Q: What does PBEsol give for NiCu3Al4 in Pmmm?
A: The bulk modulus B0 is 142 GPa.

Task: estimate the non-SCC DFTB (tight binding) result for silica in Pna2₁.
Answer: V/N 13.9 A^3/atom
Measurements on SiO2 (P3221) find a volume of 12.56 Å³/atom (298 K, diffraction).

Task: estimate the PET-MAD-S 1.6 (machine-learned potential) result for trigonal tellurium.
Answer: Voigt–Reuss–Hill shear modulus 8.05 GPa, Young's modulus E in the Hill approximation 20.96 GPa, single-crystal elastic constant C11 22.50 GPa, single-crystal elastic constant C12 8.95 GPa, single-crystal elastic constant C13 17.64 GPa and single-crystal elastic constant C33 45.06 GPa
Measurements on Te (P3121) find a shear modulus of 16 GPa (trigonal), a Young's modulus of 39 GPa, a C11 of 34.4 GPa (single crystal), a C12 of 9 GPa (single crystal, 293 K, ultrasonic), a C13 of 25.7 GPa (trigonal, single crystal, 298 K) and a C33 of 72.2 GPa (single crystal, 295 K, sound velocity).

Task: estimate the PBE result for sodium orthovanadate in I4̄2m (on the lattice of Ag3VO4).
Answer: electron effective mass m* 2.50 m_0

Task: estimate the PBE+D3(BJ) result for Ga₄TeSe₃ in P3m1 (+0.5% biaxial strain in the (0001) plane).
Answer: unit cell dimension a 3.880 Å, lattice parameter c 15.98 Å, D_calc 5.128 g/cm^3, mean NN distance 2.495 Å, minimum first-shell coordination distance d_min of Te 2.625 Å and longest Te–X distance (X = first-shell neighbor) 2.625 Å

Q: What does HSE06@PBE give for GaAl₂Sb₃ in Imm2 (+1% uniaxial strain along [010])?
A: The computed energy band gap is 1.24 eV.

Task: estimate the PBEsol result for Rb₄PBr in P6̄m2 (on the lattice of Rb4PCl).
Answer: mean NN distance 3.325 Å and average distance from the Br site to its 3 nearest neighbors 3.281 Å

Task: estimate the PBE+U result for CdCo₃O₄ in R3̄c.
Answer: formation energy from the elements -1.02 eV per atom

Q: What does CHGNet 0.3.0+D3(BJ) (machine-learned potential) give for lithium hexafluoroarsenate in R3̄ (+3% biaxial strain in the (10-10) plane)?
A: The V/N is 12.1 A^3/atom.

Task: estimate the r2SCAN result for Mg₂CdZnS₄ in P4mm.
Answer: computed Eg (direct) 1.841 eV

Q: What does LDA+SOC give for W₃MoTe₈ in Pm (+2.25% uniaxial strain along [001], other dimensions held)?
A: The DOS within ~0.4 eV of EF is 0.324 states/eV per atom.

Q: What does HSE06@PBE give for SnNCl in P3m1 (-1% uniaxial strain along [1-100])?
A: The computed energy band gap is 1.95 eV.

Task: estimate the PBE result for CoZnO₂ in Cm (-3% biaxial strain in the (001) plane).
Answer: net magnetization 0.75 μ_B/atom

Task: estimate the PW91 result for K2TaNbO6 in R3m (remark: doubtful).
Answer: directional harmonic mean hole mass ⟨1/mh*⟩⁻¹ 1.494 m_0

Task: estimate the PET-OMat-S (machine-learned potential) result for Heusler Ni₂CuSb.
Answer: Voigt–Reuss–Hill shear modulus 25.75 GPa, Young's modulus E in the Hill approximation 72.98 GPa, single-crystal elastic constant C11 149.8 GPa, single-crystal elastic constant C12 144.8 GPa, single-crystal elastic constant C44 74.32 GPa and Poisson's ratio νH in the Hill approximation 0.417

Q: What does PBEsol give for TiNb₂Mo₃N₆ in P3m1 (+2.25% shear strain between [11-20] and [1-100])?
A: The DOS within ~0.4 eV of EF is 0.413 states/eV per atom, the energy difference ΔE with respect to the unstrained lattice is 2.315 meV/atom and the tangential stress is 3.544 GPa.

Q: What does PBEsol give for L11 CuPt (remark: doubtful)?
A: The DOS within ~0.2 eV of EF is 0.416 states/eV per atom.

Q: What does PET-OMat-S (machine-learned potential) give for ScInS2Te in Imm2?
A: The lowest zone-centre optic mode frequency (negative when imaginary) is 17.63 cm^-1.

Task: estimate the RPBE result for RbLiFBr in R3m.
Answer: formation energy from the elements -1.99 eV per atom

Q: What does PBE+U give for CuHfF₆ in P1̄ (+3% shear strain between [100] and [010])?
A: The DOS within ~0.2 eV of EF is 0.539 states/eV per atom.

Task: estimate the LDA result for Ga₃Al₂P₅ in Cm (-2% uniaxial strain along [100]).
Answer: computed Eg (direct) 1.982 eV

Task: estimate the PBE result for NaNbSe₂ in P6₃/mmc.
Answer: D_calc 5.480 g/cm^3, mean NN distance 2.716 Å, unit cell dimension a 3.573 Å, lattice parameter c 15.01 Å and average distance from the Se site to its 7 nearest neighbors 2.865 Å
Experimentally, it has a = 3.476, c = 15.366 Å (diffraction).

Q: What does PW91 give for CrFeB₄ in P6̄m2?
A: The DOS within ~0.2 eV of EF is 0.477 states/eV per atom.

Q: What does MACE-MPA-0+D3(BJ) (machine-learned potential) give for Mg₃Zn₅O₈ in P3m1 (P3m1 order with 25% unlike pairs)?
A: The configurational energy relative to the ordered P3m1 structure containing 12% unlike pairs is -0.276 meV/atom.